Q: What does PBEsol give for Ti2MoIr (Fm-3m) (remark: without LO-TO splitting)?
A: The maximum zone-center phonon frequency (no LO-TO splitting) is 280 cm⁻¹.

Task: estimate the PBE result for MgZn3O4 (P4/mmm) (remark: doubtful: it includes the strain energy of another functional's geometry).
Answer: E_f -1.58 eV/atom

Task: estimate the MEAM (force field) result for Fe3Co2Ni7 (P-4m2, no. 115).
Answer: V/N 11.3 Å³/atom

Task: estimate the r2SCAN result for HfN (P63/mmc) (remark: doubtful).
Answer: E_f -1.97 eV/atom
In the lab, HfN (B1, Fm-3m) shows a formation enthalpy of -88.2 kcal/mol (298 K).

Task: estimate the PBE result for Pb2TeS (Ima2, no. 46) (on the lattice of In2TeS) (remark: doubtful).
Answer: DOS near EF (about ±0.2 eV) 0.154 states/eV per atom

Task: estimate the PBE+D3 result for SnGeN2 (Ima2, no. 46) (+0.5% biaxial strain in the (001) plane) (remark: doubtful: the differences between the cells may be largely numerical noise or rounding).
Answer: CBM effective mass 0.27 m0

Task: estimate the PBEsol result for KPtS6I (P312, no. 149) (+0.75% biaxial strain in the (10-10) plane).
Answer: energy difference ΔE with respect to the unstrained lattice 0.267 meV/atom and mean in-plane stress σ∥ (positive = tensile) 0.237 GPa

Q: What does PBE give for Ni2Cu3Al5 (P4/mmm, no. 123) (+4.5% shear strain between [001] and [100])?
A: The DOS near EF (about ±0.2 eV) is 0.230 states/eV per atom, the energy difference ΔE with respect to the unstrained lattice is 8.081 meV/atom and the τ is 4.604 GPa.

Q: What does PBEsol give for copper(I) oxide (Pn-3m, no. 224)?
A: The lattice parameter a is 4.232 Å, the density is 6.271 g/cm3 and the mean nearest-neighbour (NN) spacing is 1.832 Å.
Experiment gives it a = 4.26 Å (cubic) and a density of 6.1047 g/cm³ (cuprite, X-ray).

Task: estimate the r2SCAN result for Pb3Zr2O7 (I4/mmm).
Answer: orientationally averaged effective hole mass (harmonic average) 0.566 m0

Task: estimate the SevenNet-l3i5 (machine-learned potential) result for cesium lead chloride (R3m, no. 160) (+1% biaxial strain in the (0001) plane) (remark: doubtful).
Answer: min. optical phonon freq. at Γ (imag. as negative) 10.02 cm⁻¹

Q: What does PBE+U give for MnAuFeO4 (Pnma, no. 62)?
A: The V/N is 12.0 Å³/atom.

Q: What does rev-vdW-DF2 give for Si5C3 (Pm, no. 6)?
A: The V/N is 12.8 Å³/atom.

Q: What does PBEsol give for Ni2PAs (Amm2, no. 38) (-0.5% biaxial strain in the (001) plane)?
A: The largest P–ligand distance in the first coordination shell is 2.368 Å and the (001) out-of-plane strain is 0.562 %.

Q: What does MS2 give for Ti4Al2CN (P-3m1, no. 164) (on the lattice of Zr4Al2CN)?
A: The DOS near EF (about ±0.2 eV) is 0.470 states/eV per atom.

Q: What does r2SCAN give for SiGe (P3m1, no. 156) (+2% uniaxial strain along [0001], other dimensions held)?
A: The theoretical minimum direct band gap is 1.077 eV.

Q: What does WC give for a two-dimensional structure of BiInSe3 (+1.5% biaxial strain in its plane)?
A: The theoretical VBM–CBM gap is 1.01 eV.

Task: estimate the GFN1-xTB (tight binding) result for TiO2 (Fd-3m).
Answer: V/N 21.2 Å³/atom
When TiO2 (P42/mnm) is measured, the volume is 10.40 Å³/atom (diffraction).

Q: What does PBEsol give for chalcopyrite AgGaSe2 (I-42d) (at 1.5 GPa)?
A: The V/N is 23.9 Å³/atom.
When AgGaSe2 (I-42d) at ambient pressure is measured, the volume is 24.42 Å³/atom (diffraction).

Q: What does vdW-DF-cx give for niobium (Im-3m, no. 229)?
A: The theoretical VBM–CBM gap is 0.00 eV.
Experiment gives it a band gap of 0 eV (a metal, no gap).

Q: What does PBE give for ZrZn2Al (P4/mmm) (on the lattice of ZrZn2Ga)?
A: The Debye temperature ΘD from the average sound velocity is 426.1 K.

Q: What does PBE give for Ba3SrNb2O9 (P63/mmc) (at 2 GPa)?
A: The theoretical minimum direct band gap is 3.416 eV.

Q: What does SevenNet-0 (machine-learned potential) give for Sn2MgO3 (Cmm2, no. 35)?
A: The E_f is -1.63 eV/atom.

Q: What does PBE give for a sheet of SnGeS2?
A: The theoretical VBM–CBM gap is 1.46 eV.

Q: What does LDA+U give for chromium borate (R-3c, no. 167)?
A: The magnetic moment per atom is 0.60 μ_B/atom.

Task: estimate the PBEsol result for Hg4Se3S (P-43m).
Answer: V/N 28.1 Å³/atom

Task: estimate the PBE result for NaTiSi2O6 (C2/c, no. 15) (+1.5% uniaxial strain along [100]).
Answer: magnetic moment per atom 0.10 μ_B/atom

Q: What does HSE06@PBE give for strontium hydride chloride (P4/nmm, no. 129)?
A: The theoretical VBM–CBM gap is 5.09 eV.

Q: What does rVV10 give for Pb2OSe (P-4m2, no. 115)?
A: The density is 8.475 g/cm3, the mean nearest-neighbour (NN) spacing is 2.777 Å, the lattice parameter a is 4.901 Å, the c is 4.154 Å and the average distance from the Se site to its 4 nearest neighbors is 2.777 Å.

Task: estimate the LDA result for TiCo2Ni (P4/mmm, no. 123) (on the lattice of FeCo2Ni).
Answer: magnetic moment per atom 0.14 μ_B/atom

Task: estimate the r²SCAN+rVV10 result for ScBi2FeO6 (R3) (remark: not the ground state).
Answer: largest local magnetic moment (spin contribution) 3.856 μB

Task: estimate the SevenNet-0 (machine-learned potential) result for Pt10Zn3Sn3 (Amm2, no. 38) (-2.4% biaxial strain in the (100) plane).
Answer: energy difference ΔE with respect to the unstrained lattice 5.510 meV/atom and mean in-plane stress σ∥ (positive = tensile) -2.239 GPa